HSE06 run on InZn2AgPo4 [I-42m, no. 121] finished: cell volume per atom = 34.6 Å³ per atom
r2SCAN run on Zn4CaS5 [P3m1, no. 156] finished: cell volume per atom = 21.5 Å³ per atom
HSE06 run on Sn3TiO8 [Immm, no. 71] finished: cell volume per atom = 11.6 Å³ per atom
r2SCAN+rVV10 run on Sn4Zn4Sr3 [Immm, no. 71] finished: cell volume per atom = 26.0 Å³ per atom
r2SCAN+rVV10 run on ZnMgK2F6 [Fm-3m, no. 225] finished: cell volume per atom = 12.7 Å³ per atom
r2SCAN run on Ti6O7 [P-1, no. 2] finished: cell volume per atom = 9.9 Å³ per atom
r2SCAN run on IrPuGe2 [Immm, no. 71] finished: cell volume per atom = 19.4 Å³ per atom
r2SCAN run on CuGePS [R3m, no. 160] finished: cell volume per atom = 18.7 Å³ per atom
r2SCAN run on Ga3Cu2Na [Cmcm, no. 63] finished: cell volume per atom = 17.0 Å³ per atom
r2SCAN+D4 run on ZnC4N2H14Cl4 [P21/c, no. 14] finished: cell volume per atom = 10.0 Å³ per atom
r2SCAN+rVV10 run on La2GdO3 [P-3m1] finished: cell volume per atom = 16.0 Å³ per atom
r2SCAN run on Bi12GeO20 [I23] finished: cell volume per atom = 16.0 Å³ per atom [experiment: volume 15.82 Å³/atom (diffraction)]